Calculated properties

[MACE-MPA-0 (machine-learned potential)] InSc2GaO6 (R3): formation energy = -2.73 eV/atom
[PBEsol] tetragonal Ti-Cu-Al compound TiCuAl4 (I4/mmm, tetragonal), Zn substitutional on Cu, substituted fraction x = 1/4: substitutional energy = -0.16 eV
[PBEsol] (010)-oriented orthorhombic In2GaAs2Sb surface (Imm2, orthorhombic), t_film = 12.9 Å: valence band maximum below the vacuum level = 4.57 eV
[PET-OMat-S (machine-learned potential)] monoclinic indium aluminum nitride In2AlN3 (Cm, monoclinic): θ_D from elastic constants = 475.0 K
[PBEsol] (100)-oriented tetragonal Si5C surface (I-4m2, tetragonal), hydrogen-terminated film, 3.6 Å thick: valence band maximum below the vacuum level = 4.30 eV
[PET-OMat-S (machine-learned potential)] monoclinic barium tin sulfide BaSnS2 (P2_1/c, monoclinic): V/N = 31.0 Å³ per atom [experimental value: volume = 28.57 Å³/atom (diffraction)]
[LAK] (010)-oriented monoclinic Ge2BiSbTe5 surface (Cm, monoclinic), t_film = 12.1 Å: valence band maximum below the vacuum level = 4.43 eV
[r2SCAN] cubic lithium strontium titanium hydride LiSrTiH6 (F-43m, cubic), Zn substitutional on Li, substituted fraction x = 1/4: net spin magnetisation per cell = 5 μB, max. atomic spin moment m_s = 0.673 μB
[MACE-MPA-0 (machine-learned potential)] AuCuSn8 (C222) (remark: without LO-TO splitting): top zone-centre optical mode = 130 cm⁻¹
[PBEsol] SnGeTe2 (C2/m), (11-20) surface, 4.3 Å film: avg. NN distance r_NN = 2.803 Å, distance between the top and bottom atomic planes of the slab = 2.275 Å, shortest interatomic contact = 2.755 Å
[PBE] orthorhombic Ga2AlAsSb2 (Imm2, orthorhombic): V/N = 27.8 Å³ per atom
[revPBE+D3(BJ)] (010)-oriented monoclinic Ag-Cu-Al compound Ag2Cu3Al5 surface (C2/m, monoclinic), t_film = 8.3 Å (remark: doubtful: it includes the strain energy of another functional's geometry): surface formation energy = 1.92 J/m²
[optB88-vdW] orthorhombic titanium hafnium tin sulfide Ti2HfSnS8 (C222, orthorhombic) (remark: doubtful: it includes the strain energy of another functional's geometry): ΔH_mix relative to TiSnS4 (I-4m2) and TiHfS4 (I-4m2) = 10.22 meV/atom
[rSCAN] orthorhombic gallium scandium aluminum oxide GaScAl2O6 (Imm2, orthorhombic), P substitutional on O (next to 2 Al and 1 Sc), substituted fraction x = 1/24: net spin magnetisation per cell = 1 μB, max. atomic spin moment m_s = 0.306 μB
[PBE] ZrSnGeSiO8 (I-4): ΔH_mix relative to Zr2GeSiO8 (I-4) and Sn2GeSiO8 (I-4) = -7.420 meV/atom
[PBE+D3(BJ)] H2Al2SO3, 2D slab (remark: doubtful): EA = 1.29 eV
[r2SCAN] orthorhombic nickel monosilicide (NiSi) (Pmmn, orthorhombic), (100) facet, t_film = 5.9 Å: density of states within about 0.2 eV of the Fermi energy = 0.340 states/eV per atom
[PBEsol] Gd2O3, (0001) film, about 12 Å thick: valence band maximum below the vacuum level = 5.82 eV
[SevenNet-l3i5 (machine-learned potential)] Ga4AlAs5 (Cm), neutral As interstitial, 30-atom cell, from the pure elements: energy of formation = 2.42 eV
[PET-MAD-S 1.6+D3(BJ) (machine-learned potential)] Pt4Tl2Bi3I3 (Cm), sheet, 2 layers: energy of cleavage = 0.45 J/m²
[HSE06] Janus SnSSe (P3m1), sheet, 2 layers: calculated band gap = 1.49 eV [experimental value: SnSSe (alloy, P-3m1): band gap = 1.59 eV (nanostructure, diffuse reflectance)]
[rev-vdW-DF2] 2H-plumbous iodide, neutral I vacancy, (0001)-oriented, in-plane biaxial strain of -3%, supercell size 27 atoms: net spin magnetisation per cell = 0.995 μB, max. atomic spin moment m_s = 0.091 μB
[r2SCAN+D3(BJ)-ATM] 2H-GaCuO2: V/N = 10.8 Å³ per atom [experimental value: GaCuO2 (R-3m): volume = 11.32 Å³/atom (diffraction)]
[PW91] WGe2 (I4/mmm), (001) surface, 16.4 Å film: density of states within about 0.2 eV of the Fermi energy = 0.610 states/eV per atom